PBE predicts that wurtzite InP (space group P63mc) has a volume of 26.4 Å³ per atom. As measured, InP (F-43m) has a volume of 25.27 Å³/atom (diffraction).